Benchmark for C6H6ClNO2 (P21/c)

Volume: calculated: r2SCAN+rVV10 10.21 Å³/atom | measured: 11.17 Å³/atom (298 K, diffraction)